{"compound": "nickel magnesium germanide NiMgGe", "space_group": "P4/nmm, no. 129", "method": "DFT (r2SCAN)", "atomic volume [Å³ per atom]": 15.6, "observed": "NiMgGe (Pnma): volume = 15.25 Å³/atom (293 K, diffraction)"}
{"compound": "ordered Sr0.25Ca0.75S", "space_group": "P4/mmm, no. 123", "system": "uniaxial [110] strain of -0.75%", "method": "PET-OMat-S (machine-learned potential)", "ΔE vs. the undeformed cell [meV/atom]": 0.485, "uniaxial normal stress (compression negative) [GPa]": -0.861}
{"compound": "KIF2", "space_group": "P63/mmc", "method": "hybrid DFT (HSE06)", "calculated E_g (direct) [eV]": 3.057}
{"compound": "Sr2SnI6", "space_group": "C2/m", "system": "-1.5% biaxial strain in the (001) plane", "method": "HSE06+D3(BJ)", "lowest zone-centre optic mode frequency (negative when imaginary) [cm-1]": 19.25}
{"compound": "Ca2SCl2", "space_group": "R-3m, no. 166", "method": "HSE06+D3(BJ)", "calculated E_g (direct) [eV]": 5.444}
{"compound": "lanthanum silver silicide LaAg2Si2", "space_group": "Fmmm, no. 69", "method": "hybrid DFT (HSE06)", "density of states within about 0.4 eV of the Fermi energy [states/eV per atom]": 0.203}
{"compound": "copper aluminum gallium sulfide Cu3Al2GaS6", "space_group": "C2/m, no. 12", "method": "DFT (PBEsol)", "G_H [GPa]": 23.41, "Hill-averaged Young's modulus [GPa]": 64.04, "max. Γ phonon freq. (computed cell) [cm-1]": 465.3, "alloy formation enthalpy from the R-3m parent compounds CuGaS2 and CuAlS2 [meV/atom]": 1.218, "Hill-averaged Poisson ratio": 0.368, "speed of sound (longitudinal, polycrystalline) [km/s]": 5.434}
{"compound": "YIrPO", "space_group": "P4/nmm", "method": "hybrid DFT (HSE06)", "density of states within about 0.2 eV of the Fermi energy [states/eV per atom]": 0.185}